| Formula | Symmetry | System | Theory | Result | experiment |
|---|---|---|---|---|---|
| Sr2CoZn2F10 | C2/m | - | PBE+U | largest spin moment on one atom 2.790 μB | - |
| Hf$_2$RuVO$_8$ | Cmm2 | - | GGA-PBE | largest spin moment on one atom 0.785 μB | - |
| spinel CdCr$_2$O$_4$ | - | spins ferromagnetic | GGA-PBEsol | largest spin moment on one atom 2.849 μB | - |
| FeBO$_3$ | R-3c | on the lattice of ScBO3 | AM05 | largest spin moment on one atom 4.064 μB | unstrained FeBO3 (R-3c): ordered moment 4.7 μB (for Fe, at 77 K) |
| Sb$_2$FeGaO$_6$ | R3 | -4.5% biaxial strain in the (0001) plane, other dimensions held | GGA-PBE | largest spin moment on one atom 3.912 μB; energy relative to the unstrained cell 44.74 meV/atom; mean in-plane stress, positive in tension -12.94 GPa | - |
| Ba$_2$CrFeO$_5$ | Cc | - | PBE+U | largest spin moment on one atom 4.160 μB | - |
| Fe$_3$TlTe$_3$ | P6$_3$/m | -1% uniaxial strain along [0001] | HSE | largest spin moment on one atom 2.769 μB | - |
| VWN$_2$Se$_2$ | P4/mmm | - | PBE+D3(BJ) | largest spin moment on one atom 0.926 μB | - |
| Pb2TiMnO6 | P4/mmm | +2% biaxial strain in the (001) plane, other dimensions held | GGA-PBE | largest spin moment on one atom 2.799 μB; energy relative to the unstrained cell 10.23 meV/atom; mean in-plane stress, positive in tension 6.782 GPa | - |
| K$_2$CrF$_5$ | C2/m | - | r²SCAN | largest spin moment on one atom 2.850 μB | - |
| FeMoO7Sr3 | I4mm | - | r²SCAN | largest spin moment on one atom 3.970 μB | - |
| Ni3As4O14 | P-1 | - | PBE+U | largest spin moment on one atom 1.760 μB | - |